First-principles data

Calculations on PdAu2 in I4/mmm with r2SCAN meta-GGA yield a ρ_calc of 16.58 g/cm3, a ΔE vs. competing phases of 16 meV per atom and a DOS at the Fermi level of 0.39 per eV per atom.
With r²SCAN+rVV10, we obtain for Rh2IrPt4Cu2 in I4mm a flat-surface absorptance averaged over the solar spectrum of 21 %, a plasmonic FOM (−Re ε/Im ε) at 633 nm of 1.01, a reflectivity at 633 nm of 77 %, a luminous transmittance in daylight (10 nm film) of 16 %, a ΔR between polarizations at 633 nm of 5 points and a mean imaginary relative permittivity ε″ due to interband transitions in the 800–2500 nm range of 80.6.
Calculations on Bi2O2(TeO3) in Cmc21 with r²SCAN+rVV10 yield a lowest zone-center optical phonon frequency of 35 cm^-1 and a max. Gamma-point phonon frequency (incl. LO/TO splitting) of 733 cm^-1.
Calculations on TlNbCl6 in R-3 with r²SCAN+rVV10 yield a cell volume per atom of 26 Å^3/atom.
Calculations on InGa2AsP2 in Imm2 with HSE06 hybrid DFT yield a ΔEf of -0.4 eV per atom.
With r2SCAN meta-GGA, we obtain for O3-NaTiO2 in R-3m a plasmonic FOM (−Re ε/Im ε) at 633 nm of 0.00 and a mean imaginary relative permittivity ε″ due to interband transitions in the 800–2500 nm range of 3.0.
With vdW-DF-cx, we obtain for 2H-MoS2 in P63/mmc a ΔEf of -1.0 eV per atom. Measurements on it find a formation enthalpy of -276 kJ/mol, or -0.952 eV per atom.
With r2SCAN meta-GGA, we obtain for NaLaSiO4 in Pnma a magnetic moment per atom of 0.0 Bohr magnetons per atom.
With r2SCAN meta-GGA, we obtain for ThCo3Ni2 in P6/mmm a cell volume per atom of 14 Å^3/atom.
With isotropic Eliashberg theory in PBEsol, we obtain for NaCaAu4 in F-43m a Tc (isotropic Migdal–Eliashberg) of 0.0 K.
Calculations on PuCl3 in P63/m with r2SCAN meta-GGA yield a ΔEf of -2.5 eV per atom. As measured, it has a formation enthalpy of -230 kcal/mol (298 K).
Calculations on CsCuTeO3 in C2/m with r2SCAN meta-GGA yield a ΔEf of -1.2 eV per atom.
With phonons alone in PBEsol, at 300 K, we obtain for Pd5SnP in P4/mmm an electron mean free path λ (300 K) of 9.3 nm.
Calculations on Nd2W2O7(TeO3)2 in P-1 with r2SCAN meta-GGA yield a static k value of 14.
With GGA-PBEsol, we obtain for AlB2-type tantalum diboride a resistivity of a square wire of width 8 nm at 300 K of 16.3 micro-ohm cm.
With r²SCAN+D4, we obtain for CuGaCl4 in P-42c a principal component of the electric field gradient at the chlorine nucleus of 16.33 10²¹ V/m², a field-gradient asymmetry (Vxx − Vyy)/Vzz at the Cl nucleus of 0.62, a ³⁵Cl nuclear quadrupole resonance frequency of 17.13 MHz and a CQ(³⁵Cl) of 32.25 MHz.
With r²SCAN+rVV10, we obtain for ThSnTe in I4/mmm a calculated VBM–CBM gap of 0.0 eV.
Calculations on Pb3IF5 in P4/nmm with r²SCAN+rVV10 yield a lowest zone-center optical phonon frequency of 20 cm^-1, a max. Gamma-point phonon frequency (incl. LO/TO splitting) of 336 cm^-1 and a minimum principal static dielectric constant εs,min of 14.74.
With r²SCAN+rVV10, averaged at 300 K, we obtain for K2PdI2Br4 in C2/m a ⟨mh*⟩ of 0.328 m0.
With r2SCAN meta-GGA, we obtain for Li6PCl3 in P3m1 a cell volume per atom of 19 Å^3/atom.
With r²SCAN, of the electrons alone, at long wavelengths, we obtain for BaYCuTe3 in Cmcm a birefringence Δn of 0.188 and a refractive index n of 2.850.
Calculations on PtCdSb in F-43m with r2SCAN meta-GGA yield a cell volume per atom of 22 Å^3/atom.
Calculations on CaIn2Te in P4/mmm with GGA-PBEsol yield a cell volume per atom of 29 Å^3/atom.
With r2SCAN meta-GGA, we obtain for CsGaF4 in P4/mmm a ρ_calc of 4.76 g/cm3, a ΔE vs. competing phases of -8 meV per atom and an E_coh of 4.20 eV per atom.